Simulation summary

* GaTi₂ in P6₃/mmc, no. 194: DFT-r2SCAN D_calc 5.73 g/cc, energy relative to the most stable decomposition products 1 meV/atom, crystal binding energy relative to isolated atoms 4.52 eV/atom, density of states at the Fermi level 0.98 per eV per atom
* Nb₃TeBr₇ in P3m1, no. 156: r²SCAN+rVV10 magnetization M 0.00 μB per atom
* Th₄Si₃Te₂ in R-3m, no. 166: DFT-r2SCAN formation enthalpy -1.06 eV/atom
* LuLiC in Pnma, no. 62: r²SCAN+D4 cell volume per atom 14.4 Å^3/atom
* SrLiSb in Pnma, no. 62: r²SCAN with spin-orbit coupling r2SCAN VBM valley splitting 0.000 meV
* massicot (PbO): DFT-PBEsol cell volume per atom 19.4 Å^3/atom; vs expt.: volume = 19.22 Å³/atom (diffraction)
* C15 LaPt2 in Fd-3m: DFT-r2SCAN r2SCAN logarithmically averaged phonon energy ħω_log 9.3 meV, electron–phonon coupling constant times mean square phonon energy in r2SCAN 26 meV²
* Y2Po3O9 in C2: DFT-r2SCAN magnetization M 0.00 μB per atom
* Rb2NiF5 in P4/mmm: r²SCAN+U D_calc 3.75 g/cc, energy relative to the most stable decomposition products -9 meV/atom
* Zr₆Cs₁₂AsF₃₃ in P1, no. 1: DFT-r2SCAN (remark: without LO-TO splitting) highest phonon wavenumber at q = 0 (without LO–TO splitting) 568 cm^-1
* MnLi₂Br₄ in Cmmm, no. 65: r²SCAN+U magnetization M 0.00 μB per atom
* CaSr₂P₂ in Cmc2₁, no. 36: DFT-r2SCAN D_calc 3.06 g/cc, energy relative to the most stable decomposition products 21 meV/atom, crystal binding energy relative to isolated atoms 3.77 eV/atom
* ZnSb2O6 in P42/mnm: r²SCAN+rVV10 largest Brillouin scattering figure of merit n⁷p²/ρv 209.1 10⁻⁹ m² s/kg, orientation-averaged dn/dp -4.25 10⁻³ per GPa, maximum stress-optic constant C 7.3 per TPa, highest AO figure of merit for longitudinal acoustic waves 3.41 10⁻¹⁵ s³/kg
* Cs2NaTa(O2)4 in I-42m: DFT-r2SCAN high-frequency relative permittivity 2.71, min. optical phonon freq. (Γ point) -39 cm^-1, highest phonon frequency at Γ with the non-analytical term correction 896 cm^-1
* LaY2Ag3 in P-3m1: DFT-r2SCAN formation enthalpy -0.29 eV/atom
* CoLi₂O₂F in P-3m1, no. 164: r²SCAN+U, harmonic r2SCAN+U frequency of the lowest zone-center optical mode (imaginary reported as negative) 146 cm^-1, highest Γ-point phonon frequency without LO-TO splitting (r2SCAN+U) 669 cm^-1, wavenumber of the softest cell-doubling mode from r²SCAN+U (negative when imaginary) 68 cm^-1, wavenumber of the largest imaginary mode at the r²SCAN+U level (written as negative, 0 if absent) 0 cm^-1, maximum phonon frequency ω_max calculated with r²SCAN+U 709 cm^-1, average vibrational frequency from r2SCAN with a Hubbard U correction 402 cm^-1
* Ta₇Ti in I4/mmm, no. 139: DFT-r2SCAN formation enthalpy 0.03 eV/atom
* Sr-hardystonite (ZnSr₂Si₂O₇): an optimally tuned hybrid (PBE-based, with a spin-orbit correction) calculated E_g^dir − E_g (optimally tuned hybrid) 0.42 eV
* AlRhMgLi in F-43m, no. 216: DFT-r2SCAN formation enthalpy -0.56 eV/atom
* TlK₃F₄ in Pm-3m, no. 221: DFT-r2SCAN conduction-band density of states effective mass 2.05 m₀, electron effective mass in the lightest direction 0.74 m₀, electron effective mass in the heaviest direction 0.74 m₀, energy separation to the next conduction band at the CBM 1.57 eV, DOS effective mass m_d* for holes 0.59 m₀, smallest principal effective mass of holes 0.61 m₀
* Pb(HCO₂)(OH) in P-1, no. 2: r²SCAN, of the electrons alone, at long wavelengths optical index n 1.794, birefringence δ 0.142
* CsTl₃Te₂O₆ in P2₁, no. 4: r²SCAN+rVV10 cell volume per atom 21.7 Å^3/atom
* cristobalite-like GeSe₂ in I-42d, no. 122: DFT-HSE06 calculated bandgap energy 2.44 eV; vs expt.: GeSe2 (amorphous): optical gap = 2.2 eV (optical absorption)
* Bi₂Mn₂Ca in P2₁/m, no. 11: DFT-r2SCAN D_calc 7.12 g/cc, energy relative to the most stable decomposition products 33 meV/atom, crystal binding energy relative to isolated atoms 3.01 eV/atom
* InNdBaO₄ in Cmcm, no. 63: DFT-r2SCAN cell volume per atom 15.9 Å^3/atom; vs expt.: InNdBaO4 (P21/c): volume = 15.78 Å³/atom (293 K, diffraction)
* CsBiGe2O6 in Pm: DFT-r2SCAN magnetization M 0.00 μB per atom
* AsTeI in P3m1: r²SCAN+rVV10 ε_s 46.8
* GaCu₂Sr₂ in P-3m1, no. 164: linear response in r²SCAN e-ph coupling parameter λ from the r²SCAN meta-GGA 0.31
* Rb3WO3F3 in R3: DFT-r2SCAN magnetization M 0.00 μB per atom
* Na₅Sb₄ in I4/mmm, no. 139: r²SCAN+rVV10 formation enthalpy -0.36 eV/atom
* LaHo2SbO3 in C2/m, temperature: 300: Boltzmann equation in PET-OMat, on a structure that the potential relaxed and DFT didn't coherence fraction κ_C/κ_L at 300 K (MLIP, BTE) 7 %, 4ph share of the total scattering rate of heat-carrying phonons at 300 K (phonon BTE with an ML potential) 12 %, phonon mean-free-path at a normalised accumulated thermal conductivity of 0.5 at 300 K (Peierls–Boltzmann equation, ML interatomic potential) 24.9 nm, lattice thermal conductivity along the a axis at 300 K from the Boltzmann transport equation with a machine learning interatomic potential 2.66 W m⁻¹ K⁻¹, bb component of the lattice thermal conductivity tensor at 300 K (BTE with MLIP force constants) 4.11 W m⁻¹ K⁻¹, κ_L along c at 300 K (MLIP-BTE) 1.84 W m⁻¹ K⁻¹
* Ba2TiSi2O8 in P4bm: DFT-PBEsol G 33 GPa, modulus of elasticity 88 GPa; vs expt.: shear modulus = 43.3 GPa (fresnoite, 298 K, isotropic average)